Compound  Symmetry  Case  experiment  Theory  Remark  Result
Al2ZnTi3  P4/mmm  -  -  PBEsol  -  K_0 121 GPa
Ag2SrGeP  I4mm  -  -  optB88-vdW  -  near-Fermi-level density of states (DOS, window half-width ≈ 0.2 eV) 0.224 states/eV per atom
InLa2CaN  P4/mmm  in the SrLa2InN lattice  -  r2SCAN  doubtful  electron-phonon resistivity at 300 K 98.0 μΩ cm
Rh2AuGe  P4/mmm  -  -  PBEsol+DMFT  -  maximum long-time d-shell magnetic moment in the paramagnetic phase 0.080 μB; largest instantaneous d-shell moment m_inst 1.199 μB; quasiparticle mass enhancement 1.151
Mo2TiNb  Imm2  -  -  PBEsol  -  near-Fermi-level density of states (DOS, window half-width ≈ 0.2 eV) 0.861 states/eV per atom; ⟨v_F⟩ 4.319 10⁵ m/s; modulus of rigidity (Hill average) 72.26 GPa; E_VRH 194.1 GPa; isotropically averaged Drude plasma energy 6.109 eV; ⟨ρλ⟩ (orientational average) 7.603 10⁻¹⁶ Ω m²
NiZnScMg  F-43m  -  -  r2SCAN  -  softest optical mode frequency at q = 0 (negative if unstable) 100.0 cm^-1; electron-phonon coupling constant λ 0.371; electron mean free path at 300 K 6.522 nm
SnGaZn2Au4La2  C222  -  -  PBEsol  -  mass per unit volume 10.82 g/cm³; average nearest-neighbor distance ⟨d_NN⟩ 2.726 angstrom; lattice parameter a 6.129 angstrom; b lattice parameter 11.36 angstrom; cell parameter along the c axis 6.105 angstrom; average distance from Ga to its 4 nearest neighbors 2.547 angstrom
zinc-blende LiI  -  -  LiI (Fm-3m): volume 27.00 Å³/atom (diffraction)  r2SCAN  -  average volume per atom 32.7 Å³ per atom